Simulation summary

PBE+rVV10L predicts that ordered Ta0.5Nb0.5P [P-6m2] (at 4 GPa) has a volume per atom of 15.6 Å³/atom. DFT-HSE06 gives LaAlSc2O6 [P-3m1] a theoretical bandgap of 4.54 eV. DFT-PBEsol predicts that Cs2SnGeI6 [P4/mmm] has a volume per atom of 43.4 Å³/atom. DFT (LDA) gives L12 NbRu3 [Pm-3m] (at 7.5 GPa) a C44 of 207.5 GPa, a Hill-averaged Poisson ratio of 0.304, an aggregate compressional wave velocity V_P of 6.852 km/s, a transverse elastic wave velocity in the polycrystal of 3.635 km/s and a θ_D^el of 504.2 K. revPBE gives face-centered cubic Co a C12 of 155.6 GPa, a C44 of 136.1 GPa and a maximum atom-resolved spin moment of 1.772 Bohr magnetons. Measurements on Co (Fm-3m) find a C12 of 160 GPa (298 K) and a C44 of 92 GPa (298 K). Measurements on Co (cubic close-packed (fcc), nanocrystalline, Fm-3m) find an ordered moment of 1.8 μB (film, 21.6 nm, for Co, 300 K, SQUID magnetometry). MACE-MPA-0 (machine-learned potential) predicts that Mg3O7Zn4 [R3m] has a volume per atom of 12.3 Å³/atom. DFT-r2SCAN gives NbWCN [Pmma] (-3% biaxial strain in the (001) plane) a volume per atom of 10.1 Å³/atom. DFT-r2SCAN gives Hf8N5 [P-4m2] (+3.6% uniaxial strain along [001]) a cell length a of 4.451 Å, a lattice parameter c of 9.467 Å, a density of 13.26 g/cm³, an average nearest-neighbor distance of 2.219 Å, a shortest Hf–X distance (X in the first shell) of 2.199 Å and a longest Hf bond length in the first coordination shell of 2.445 Å. DFT-PBE predicts that CCaFKO3 [P-6m2] (on the lattice of KSrCO3F) (remark: without LO-TO splitting) has a maximum zone-center phonon frequency (no LO-TO splitting) of 1396 1/cm. DFT-PBEsol gives Al2BaO6Sn [R32] (at 4.5 GPa) (remark: doubtful: the gap is so narrow that the bands may be inverted) a hole effective mass (harmonic mean over directions) of 0.977 m_0. SevenNet-0 (machine-learned potential) predicts that HfN3TaTi [Imm2] has a volume per atom of 10.8 Å³/atom. DFT-PBEsol gives ordered Sn0.25Si0.75O2 [Cmmm] a hole effective mass (harmonic mean over directions) of 1.341 m_0. PET-MAD-S 1.6 (machine-learned potential) predicts that C4Ge2Pb3Sn3 [P3m1] (remark: doubtful: it includes the strain energy of another functional's geometry) has a heat of formation of 0.96 eV atom⁻¹. DFT-PBE predicts that Zn3CTe [P3m1] (on the lattice of Zn3CSe) has a density of states within about 0.2 eV of the Fermi energy of 0.160 states/eV per atom. DFT-r2SCAN gives RbCa4AsO3 [P-6m2] (+1.6% uniaxial strain along [0001], other dimensions held) an elastic strain energy of 0.914 meV per atom and a stress along the uniaxial loading direction (positive for tension) of 0.777 GPa. DFT-PBEsol gives a sheet of BrClCu a net spin moment of 0.33 μB per atom. EAM (force field) gives Cu4Pt [Immm] (+2.4% biaxial strain in the (001) plane, other dimensions held) (remark: doubtful: it relaxed to a cell whose proportions differ from the given one's by over 8%) an elastic strain energy of 11.97 meV per atom and an average in-plane stress (σ_xx + σ_yy)/2 (tensile > 0) of 6.041 GPa. DFT-PBEsol gives marcasite-type OsP2 [Pnnm] a density of 9.591 g/cm³, an average nearest-neighbor distance of 2.275 Å, a cell length a of 5.095 Å, a cell length b of 5.888 Å, a lattice parameter c of 2.911 Å and a mean bond length between the P site and its 6 nearest neighbours of 2.526 Å. In experiments on it, the density is 9.531 g/cm³ (loellingite, 298 K) and a = 5.084, b = 5.874, c = 2.904 Å (120 K, diffraction, on the paper's own axes). SevenNet-0 (machine-learned potential) predicts that FePd [R-3m] has a frequency of the lowest Γ-point optical mode (negative values denote imaginary frequencies) of 100.1 1/cm. DFT-PBEsol predicts that MoSn [P63mc] (remark: doubtful) has a density of states within about 0.2 eV of the Fermi energy of 0.433 states/eV per atom. MACE-MPA-0+D3(BJ) (machine-learned potential) predicts that MgO4SnZn2 [P-42m] (at 4 GPa) has a volume per atom of 13.2 Å³/atom. rev-vdW-DF2 predicts that ReTe2 [P63/mmc] has a volume per atom of 26.1 Å³/atom. GLLB-SC gives a sheet of Sb8Se6Te5S (remark: doubtful) a conduction-band effective mass of 0.31 m_0. GFN1-xTB (tight binding) gives 2H-Se2W [P63/mmc] (-0.8% biaxial strain in the (0001) plane) an elastic strain energy of 1.530 meV per atom and an average in-plane stress (σ_xx + σ_yy)/2 (tensile > 0) of -1.646 GPa. DFT-PBEsol predicts that ordered Sc0.25Ga0.75N [Pm-3m] (+0.5% biaxial strain in the (110) plane) has a density of 6.395 g/cm³, an average nearest-neighbor distance of 2.157 Å, a shortest Sc–X distance (X in the first shell) of 2.157 Å, a longest Sc bond length in the first coordination shell of 2.165 Å and a lattice strain Δd/d_0 of the (110) planes of -0.262 %. DFT-r2SCAN gives BaMn3Ni4O12 [Im-3] a net spin moment of 0.75 μB per atom. SevenNet-l3i5 (machine-learned potential) predicts that NbO6Sr2Ti [P4/mmm] has a C44 of 67.26 GPa. HSE06@PBE predicts that ordered Ge0.5Si0.5O2 [C2] has a theoretical minimum vertical band gap of 6.300 eV. PET-OMAD-S (machine-learned potential) gives AlN3ScY [C2/m] a frequency of the lowest Γ-point optical mode (negative values denote imaginary frequencies) of -140.2 1/cm. HSE06@PBE predicts that ordered WS1.25Se0.75 [Cm] (Cm order with 45% unlike pairs) has a theoretical minimum vertical band gap of 1.822 eV. DFT-PBE predicts that AlK8LiP4 [C2/m] (+1.5% biaxial strain in the (010) plane) has a longest P bond length in the first coordination shell of 2.364 Å and a lattice strain Δd/d_0 of the (010) planes of -0.816 %. rigid-ion Morse (force field) gives BaGeO9Si3 [P-6c2] a frequency of the lowest Γ-point optical mode (negative values denote imaginary frequencies) of 73.32 1/cm.